| formula | symmetry | case | theory | result | lab value |
|---|---|---|---|---|---|
| NiAs-type MoN | P63/mmc | +2.25% biaxial strain in the (0001) plane | SevenNet-0 (machine-learned potential) | atomic volume 10.5 A^3/atom | unstrained MoN (P63mc): volume 10.01 Å³/atom (diffraction) |
| NiZnInSb | P3m1 | - | DFT-LDA | density of states N(E) averaged over approximately E$_{F}$ ± 0.2 eV 0.402 states/eV per atom; average Fermi velocity 7.632 10⁵ m/s | - |
| HfZrSnGeO$_{8}$ | Pm | - | PET-OMat-S (machine-learned potential) | atomic volume 12.0 A^3/atom | - |
| tetragonal WO$_{3}$ | P4/nmm | -0.5% isotropic strain within the (100) plane | DFT (PBEsol) | calculated band gap 0.53 eV | unstrained WO3 (P21/c): band gap 2.6 eV (bulk) |
| Cd4S3Te | P3m1 | - | MACE-MPA-0 (machine-learned potential) | formation energy per atom -0.57 eV atom⁻¹ | - |
| Sr$_{3}$CdF$_{8}$ | Pm$\bar{3}$m | - | PBE+D3 | formation energy per atom -3.71 eV atom⁻¹ | - |
| Ge3N4 | I-43d | - | DFT (PBE) | atomic volume 11.7 A^3/atom | - |
| HfCoSi$_{4}$ | Amm2 | - | DFT (PBE) | density of states N(E) averaged over approximately E$_{F}$ ± 0.2 eV 0.527 states/eV per atom | - |
| ScAlN$_{2}$ | P3m1 | - | DFT (PBE) | average electron effective mass 0.30 m_e | - |
| Ga5P3As2 | R3m | - | DFT (PBE) | atomic volume 22.0 A^3/atom | - |
| CoAuAs$_{4}$ | C2/m | - | rev-vdW-DF2 | mean first-shell distance at the As site 2.725 Å | - |
| CsRbSnCl$_{6}$ | F$\bar{4}$3m | - | PBE0@PBE | calculated E$_{g}$^dir 4.674 eV | - |